HSE06 run on BiNiLa (F-43m), neutral interstitial nickel, 24-atom cell, from the pure elements (remark: doubtful: it includes the strain energy of another functional's geometry) finished: defect formation enthalpy ΔH_f = 1.40 eV
HSE06 run on Ga3Zn3Zr2 (Pmmm), thallium on the gallium site (next to 2 Ga, 6 Zn and 4 Zr), 1 in 12 finished: ΔE_sub = 1.19 eV
r²SCAN run on δ-Sb2Te, phosphorus on the antimony site (site 2 of 3), 1 in 24 finished: density of states within about 0.4 eV of the Fermi energy = 0.156 states/eV per atom
EAM (force field) run on Co4WTa (P6_3mc) (remark: without LO-TO splitting) finished: ω_max(Γ) = 413 cm⁻¹
r²SCAN run on (110) Ni3Cs2Te4 surface (Fmmm), 8.5 Å film finished: surface energy σ = 0.59 J/m^2
HSE06 run on TiZrHf4N6 (P3), neutral nitrogen vacancy, 36-atom cell finished: density of states within about 0.4 eV of the Fermi energy = 0.233 states/eV per atom
r²SCAN run on CuAuYMg, (110)-cut slab, about 7 Å thick, with Ag for the outermost Au (remark: doubtful) finished: density of states within about 0.2 eV of the Fermi energy = 0.509 states/eV per atom
PBEsol run on δ-Al3Pd2 (P-3m1), indium on the palladium site, 1 in 18 finished: density of states within about 0.4 eV of the Fermi energy = 0.224 states/eV per atom
HSE06 run on SnSr2O4 (P4_2/ncm) finished: calculated largest E_g near the Fermi energy = 4.575 eV, calculated energy separation between the highest filled and lowest empty states = 4.575 eV [experiment: SnSr2O4 (Cmce): optical gap = 4.6 eV (roughly, at an unstated temperature, by optical absorption)]
PBEsol run on Ti13Nb3 (Amm2), Hf substituting for Ti (site 1 of 7), 1 in 26 finished: density of states within about 0.4 eV of the Fermi energy = 1.437 states/eV per atom
HSE06 run on Zn4AuAgZr2 (Amm2) finished: mean atomic volume = 17.3 Å^3/atom
OFR2 run on NbTi4CN4 (R-3m), phosphorus on the nitrogen site (next to 6 Ti), 8.33% P finished: density of states within about 0.4 eV of the Fermi energy = 0.403 states/eV per atom
r²SCAN run on (100) Hg2CdSSe2 surface (Cmc2_1), 6.4 Å film finished: surface energy σ = 0.19 J/m^2
PBEsol run on 2H-ZnS finished: electron effective mass = 0.17 m0 [experiment: electron mass = 0.28 m_e (experimental value quoted from Madelung's 1992 compilation)]
LDA+U run on Ir2NdGe2 (P4/nmm) finished: density of states within about 0.2 eV of the Fermi energy = 0.542 states/eV per atom, spin polarization near the Fermi level = -1.80 %, maximum local spin moment = 3.030 Bohr magnetons
SOGGA run on (010) InPt2Y surface (P2_1/m), 6.5 Å film (remark: doubtful) finished: density of states within about 0.2 eV of the Fermi energy = 0.491 states/eV per atom
r²SCAN run on Al6Cu2Ru3Co (I4mm) (remark: doubtful) finished: E_mix (ref. Ru2CuAl3 and Co2CuAl3, both P4/mmm) = 9.759 meV atom⁻¹
MACE-MPA-0 (machine-learned potential) run on SnAu5 (R32), yttrium on the tin site, 1 in 4 finished: ΔE_sub = -2.41 eV
HSE06+D3 run on In4S2Se3Te (Pm), 2D sheet, 1 layer finished: mean distance to the closest neighbouring atom = 2.567 Å, distance between the outermost atomic planes = 6.856 Å, unit-cell parameter a = 3.929 Å, cell length b = 6.956 Å
vdW-DF-cx run on LaAuGe (P-6m2) finished: density of states within about 0.4 eV of the Fermi energy = 0.665 states/eV per atom
vdW-DF-cx run on Ag2AsS3 (Cm), Te substituting for S (next to 2 Ag and 2 As), 1 in 15 finished: density of states within about 0.4 eV of the Fermi energy = 0.282 states/eV per atom
r2SCAN+D4 run on CdHg3SeS3 (R3m) (remark: doubtful: it includes the strain energy of another functional's geometry) finished: formation enthalpy = -0.37 eV per atom
r²SCAN run on Ti2Cd2TlCs3O8 (P-4) (remark: doubtful) finished: harmonic average of the effective mass of holes over crystal directions = 2.014 m0
PBEsol run on MoPd6Al (P4/mmm) finished: unit-cell parameter a = 3.855 Å, cell parameter along the c axis = 7.765 Å